DFT results

| Crystal | Space group | System | Functional | Remark | Volume [Å³/atom] | measured |
|---|---|---|---|---|---|---|
| Sc4RuPd2Zn | R-3m, #166 | - | DFT (PBEsol) | - | 17.2 | - |
| carbon diselenide | Pbcn, #60 | 6 GPa | r2SCAN+D3(BJ) | - | 21.2 | - |
| zirconium(IV) nitride | R-3m, #166 | - | PET-OMat-S (machine-learned potential) | - | 12.4 | Zr3N4 (I-43d): volume = 10.94 Å³/atom (diffraction) |
| SrCa5Se6 | C2/m, #12 | - | DFT (PBEsol) | - | 26.1 | - |
| Cu6S5Se | C222, #21 | - | PET-OMat-S (machine-learned potential) | - | 18.1 | - |
| ZrNi3Ge2Si2 | Pm, #6 | - | r2SCAN meta-GGA | - | 14.3 | - |
| TaSiC2 | P3m1 | +0.8% biaxial strain in the (0001) plane | r2SCAN meta-GGA | - | 12.4 | - |
| Ni2Fe3Co2 | Imm2 | - | DFT (PBEsol) | - | 10.8 | - |
| rhombohedral Bi2Te3 | R-3m | - | PET-MAD-S 1.6+D3(BJ) (machine-learned potential) | - | 35.0 | volume = 33.95 Å³/atom (diffraction) |
| Sr4AgCu3 | Pmm2 | +1% uniaxial strain along [100] | DFT (PBEsol) | - | 28.0 | - |
| Ga2Se2Te | I4_1md, #109 | - | r2SCAN meta-GGA | - | 29.1 | volume = 28.26 Å³/atom (diffraction) |
| GaAl6P6Sb | R3m, #160 | - | r2SCAN meta-GGA | - | 21.6 | - |
| Ba3Sr2CaPd3Ag3 | C2, #5 | biaxially strained by -2% in the (100) plane | HSE06 hybrid DFT | - | 30.6 | - |
| Ti2Fe2Rh2ZnAl | P-4m2 | - | r2SCAN meta-GGA | doubtful | 13.2 | - |
| Hf2SnGeO8 | Cmmm, #65 | - | MACE-MPA-0 (machine-learned potential) | - | 11.9 | - |
| ordered Hf0.5Ti1.5N | P4mm, #99 | - | HSE06 hybrid DFT | - | 12.9 | - |